HSE06+SOC run on AlB2P2As (Cmc21, No. 36) finished: calculated largest E_g near the Fermi energy = 1.006 eV, calculated energy gap between occupied and unoccupied states = 1.006 eV
r2SCAN+SOC run on Mg4Pt2Ag (R-3m, No. 166), neutral Ag vacancy defect (VAg), supercell size: 28 atoms finished: density of states N(E) averaged over approximately E_F ± 0.4 eV = 0.314 states/eV per atom
r²SCAN run on molybdenum monoboride (MoB) (C2/c, No. 15), Mg incorporated on the Mo sublattice (MgMo), sublattice concentration 1/14 finished: density of states N(E) averaged over approximately E_F ± 0.4 eV = 0.394 states/eV per atom
HSE06 run on pentavanadium octasulfide (V5S8) (C2/m, No. 12) finished: maximum site-projected spin moment = 1.956 Bohr magnetons; vs observed: ordered moment 1.5 μB (for V, neutron diffraction)